formula, space group, theory, atomic volume [Å^3/atom], experimental value
K3SbNb2O9, P4/mmm, DFT-PBE, 13.0, -
Rb2CO3, "P6_3/mcm, no. 193", rSCAN, 17.1, Rb2CO3 (P21/c): volume 17.98 Å³/atom (diffraction)